Simulation summary

Rb4Cu2Cd5S8 (P-42m) by DFT (r2SCAN) → computed band gap 1.22 eV
KHSeO$_3$ (No. 2) by r2SCAN+rVV10 → computed band gap 4.03 eV
NaLaMgTeO$_6$ (No. 11) by hybrid DFT (HSE06) → computed band gap 4.72 eV
CsH (No. 221) by hybrid DFT (HSE06) → computed band gap 3.65 eV [observed: CsH (Fm-3m): band gap = 4.4 eV (at zero pressure)]
V5Pd (C2/m) by DFT (PBE) → computed band gap 0.00 eV
KAg$_2$PO$_4$ (No. 121) by hybrid DFT (HSE06) → computed band gap 2.42 eV
AlO(OH) (No. 160) by optB86b-vdW → computed band gap 5.89 eV
NiMnS$_2$ (No. 186) by hybrid DFT (HSE06) → computed band gap 1.91 eV
TiO2 (P6222) by hybrid DFT (HSE06) → computed band gap 5.11 eV [observed: TiO2 (TiO2(B)): band gap = 3.0 eV (n-type)]
ilmenite NaBiO3 (R-3) by r2SCAN+rVV10 → computed band gap 1.71 eV [observed: band gap = 2.53 eV]
Na$_3$Mg$_2$PCl$_4$ (No. 166) by hybrid DFT (HSE06) → computed band gap 3.33 eV
K$_2$SbAs$_3$Te$_2$ (No. 2) by hybrid DFT (HSE06) → computed band gap 1.30 eV
chalcopyrite ZnSiP$_2$ by an optimally tuned hybrid with spin-orbit coupling → computed band gap 2.08 eV [observed: band gap = 2.1 eV (chalcopyrite)]
CsRbNb$_2$O$_6$ (No. 12) by DFT (r2SCAN) → computed band gap 3.42 eV
Eu$_2$Nb$_2$O$_7$ (No. 227) by DFT (r2SCAN) → computed band gap 0.00 eV
Na2PoI6 (P-31m) by DD-RSH-CAM with spin-orbit coupling → computed band gap 1.69 eV
La2CrReO8 (P-1) by DFT (r2SCAN) → computed band gap 0.84 eV
KSbTe$_2$ (No. 166) by HSE06 with spin-orbit coupling → computed band gap 1.00 eV
Gd$_3$Al$_2$CN$_3$ (No. 160) by DFT (r2SCAN) → computed band gap 0.00 eV
Li$_2$CaTiO$_4$ (No. 31) by DFT (r2SCAN) → computed band gap 5.27 eV
PbHgF3 (Cmce) by hybrid DFT (HSE06) → computed band gap 3.11 eV
EuCuBi (No. 194) by hybrid DFT (HSE06) → computed band gap 0.00 eV [observed: band gap = 0 eV (hexagonal ZrBeSi-type, metallic, no gap)]
PbHfF$_6$ (No. 11) by DFT (r2SCAN) → computed band gap 6.05 eV
SrSnS$_2$ (No. 14) by DD-RSH-CAM with spin-orbit coupling → computed band gap 1.98 eV
Ba$_2$PtO$_2$ (No. 166) by hybrid DFT (HSE06) → computed band gap 2.77 eV
CaBe$_4$CdAs$_4$ (No. 164) by DD-r2SCANH with spin-orbit coupling → computed band gap 0.85 eV
GeO$_2$ (No. 199) by hybrid DFT (HSE06) → computed band gap 5.67 eV [observed: GeO2 (rutile, P42/mnm): band gap = 4.68 eV (10 K, optical absorption)]
LaYNCl3 (P21/m) by hybrid DFT (HSE06) → computed band gap 3.61 eV
FeScF$_6$ (No. 148) by hybrid DFT (HSE06) → computed band gap 5.61 eV
KCr$_2$OF$_5$ (No. 123) by r2SCAN+U → computed band gap 2.15 eV
LiBF4 (P31) by DFT (r2SCAN) → computed band gap 9.10 eV
AlF$_3$ (No. 140) by DFT (r2SCAN) → computed band gap 8.73 eV [observed: AlF3 (R-3c): band gap = 11.0 eV (approximate value)]